Computed values

We ran r²SCAN+rVV10 on SrLi2I4 in Cmmm, no. 65 and found that its G-modulus is 10 GPa and its elastic modulus (E) is 24 GPa.

We ran r2SCAN meta-GGA on Hf7Zr8OsO32 in P1 and found that its G-modulus is 103 GPa and its elastic modulus (E) is 262 GPa.

We ran r2SCAN meta-GGA on Fe13Tc3 in Amm2, no. 38 and found that its G-modulus is 79 GPa and its elastic modulus (E) is 209 GPa.

We ran r²SCAN+rVV10 on Sn5Te6 in C2/m, no. 12 and found that its G-modulus is 17 GPa and its elastic modulus (E) is 45 GPa.

We ran r2SCAN meta-GGA on CuNdO2 in R-3m, no. 166 and found that its G-modulus is 29 GPa and its elastic modulus (E) is 80 GPa.

We ran r²SCAN+U on calcium manganese pyrophosphate in P-1, no. 2 and found that its G-modulus is 40 GPa and its elastic modulus (E) is 100 GPa.

When Ba2VO(PO4)2 in C2/c is calculated with r²SCAN+U, the G-modulus is 31 GPa and the elastic modulus (E) is 79 GPa.

We ran r2SCAN meta-GGA on K2NiF4-type FeSr2O4 and found that its G-modulus is 71 GPa and its elastic modulus (E) is 179 GPa.

When dipotassium sodium hexafluoroaluminate in Fm-3m, no. 225 is calculated with r2SCAN meta-GGA, the G-modulus is 34 GPa and the elastic modulus (E) is 84 GPa.

We ran r2SCAN meta-GGA on InLi2 in Cmcm, no. 63 and found that its G-modulus is 23 GPa and its elastic modulus (E) is 56 GPa.

As measured, Ta2N (P63/mmc) has a Young's modulus of 400 GPa (film, vacuum annealed at 600 C, on sapphire, nanoindentation). We ran r²SCAN+rVV10 on Ta2N in P-31m and found that its G-modulus is 165 GPa and its elastic modulus (E) is 421 GPa.

We ran r2SCAN meta-GGA on La6TeO12 in R-3 and found that its G-modulus is 54 GPa and its elastic modulus (E) is 143 GPa.

We ran r²SCAN+rVV10 on Mg2Ca6O in Fm-3m, no. 225 and found that its G-modulus is 15 GPa and its elastic modulus (E) is 38 GPa.

When Al4Y2Ba6O15 (phase not stated) is measured, the shear modulus is 52.9 GPa (ceramic) and the Young's modulus is 132.7 GPa (ceramic). When Al4Y2Ba6O15 in P2/c, no. 13 is calculated with r2SCAN meta-GGA, the G-modulus is 59 GPa and the elastic modulus (E) is 150 GPa.

We ran r2SCAN meta-GGA on Rh6MgSiAs3 in P-6m2, no. 187 and found that its G-modulus is 66 GPa and its elastic modulus (E) is 179 GPa.

When Zn3Pd in I4/mmm, no. 139 is calculated with r2SCAN meta-GGA, the G-modulus is 41 GPa and the elastic modulus (E) is 111 GPa.

When SrCuO2 in Cmcm is calculated with r²SCAN+U, the G-modulus is 48 GPa and the elastic modulus (E) is 125 GPa.

We ran r²SCAN+rVV10 on zinc hexafluorostannate in R-3, no. 148 and found that its G-modulus is 30 GPa and its elastic modulus (E) is 71 GPa.

We ran DFT (PBEsol) on ErNiIn in P-62m and found that its G-modulus is 35 GPa and its elastic modulus (E) is 93 GPa.

In the lab, CaCu3Ti4O12 (Im-3) shows a Young's modulus of 256 GPa (powder, instrumented indentation). When quadruple perovskite calcium copper titanate is calculated with r2SCAN meta-GGA, the G-modulus is 123 GPa and the elastic modulus (E) is 312 GPa.

We ran r²SCAN+rVV10 on AlCd2AgTe4 in I-4, no. 82 and found that its G-modulus is 15 GPa and its elastic modulus (E) is 40 GPa.

We ran r²SCAN+U on Fe2GeO4 in Fd-3m and found that its G-modulus is 65 GPa and its elastic modulus (E) is 174 GPa.

We ran r²SCAN+rVV10 on Cs2ZnTe2 in Ibam and found that its G-modulus is 5 GPa and its elastic modulus (E) is 13 GPa.

When Zn3Cu2Sr in P6/mmm, no. 191 is calculated with r2SCAN meta-GGA, the G-modulus is 29 GPa and the elastic modulus (E) is 78 GPa.